Computed values

We ran r²SCAN on NbPt<sub>9</sub>Zr<sub>2</sub> (space group P4/mmm) and found that its states at Fermi level with spin-orbit coupling is 0.51 per eV per atom and its cohesive energy with spin-orbit coupling is 6.21 eV/atom.
When Ba<sub>2</sub>CuF<sub>14</sub>Sn<sub>2</sub> (space group C2/c) is calculated with r²SCAN, the nearest neighbours (Cu–F) is 1.81 Å, the nearest neighbours (Sn–F) is 1.93 Å and the nearest neighbours (Ba–F) is 2.55 Å.
When AlMn<sub>2</sub>Mo (space group P4/mmm) is calculated with r²SCAN, the reflectance (450 nm) is 51 %, the reflectance (550 nm) is 48 %, the reflectance (633 nm) is 47 % and the reflectance (650 nm) is 47 %.
When Rb3BiV2O8 (space group P-3m1) is calculated with r2SCAN shifted to the HSE06 gap, the refractive index at 589 nm (across c) is 2.00 and the refractive index at 589 nm (along c) is 2.02.
When F<sub>6</sub>Li<sub>2</sub>Pd (space group P4<sub>2</sub>/mnm) is calculated with r²SCAN, the distance to the next valence band is 0.00 eV.
When Cu<sub>4</sub>LaY<sub>3</sub> (space group P4/mmm) is calculated with r²SCAN, the absorption of a small sphere in water (400 to 700 nm) is 24 μm²/μm³ and the absorption of a small sphere in water (700 to 1350 nm) is 7.0 μm²/μm³.
When Co<sub>2</sub>ScTi<sub>2</sub> (space group P4/mbm) is calculated with r²SCAN, the field gradient Vzz (Sc) is 7.52 ×10²¹ V/m², the field gradient's asymmetry (Sc) is 0.00, the quadrupole coupling size (Sc) is 40.0 MHz, the highest NQR line (Sc) is 8.57 MHz, the field gradient Vzz (Ti) is 2.94 ×10²¹ V/m² and the field gradient's asymmetry (Ti) is 0.63.
In the lab, Cl5CsPb2 (I4/mcm) shows a bulk modulus of 13.1 GPa (tetragonal layered, single crystal, 300 K, high-pressure single-crystal X-ray diffraction). When tetragonal Cl<sub>5</sub>CsPb<sub>2</sub> (space group I4/mcm) is calculated with r2SCAN+rVV10, the gap slope with pressure is -42.2 meV/GPa, the computed gap slope with log volume is 0.77 eV, the computed least direct gap slope with log volume is 0.18 eV and the hydrostatic bulk modulus is 18.3 GPa.
We ran r²SCAN on Ru<sub>2</sub>ScTa (space group Pmma) and found that its reflectance (450 nm) is 53 %, its reflectance (550 nm) is 54 %, its reflectance (633 nm) is 54 % and its reflectance (650 nm) is 54 %.
When CaNPSr<sub>2</sub> (space group P4/mmm) is calculated with r²SCAN, the electrons per atom (filled shells, P 3p) is 4.9, the band centre from the valence band top (filled shells, P 3p) is -1.64 eV, the electrons per atom (filled shells, N 2p) is 4.9 and the band centre from the valence band top (filled shells, N 2p) is -1.42 eV.
When Al<sub>4</sub>MnRu<sub>3</sub> (space group I4/mmm) is calculated with r²SCAN, the elastic constant (C11) is 368 GPa, the elastic constant (C12) is 79.0 GPa, the elastic constant (C13) is 120 GPa, the elastic constant (C33) is 297 GPa, the elastic constant (C44) is 138 GPa and the elastic constant (C66) is 97.5 GPa.
When double perovskite Ba2MnWO6 (space group Fm-3m) is calculated with r2SCAN+U, the mean Bader basin volume (Ba) is 21.7 Å³, the mean Bader basin volume (Mn) is 9.5 Å³, the mean Bader basin volume (W) is 8.4 Å³ and the mean Bader basin volume (O) is 12.9 Å³.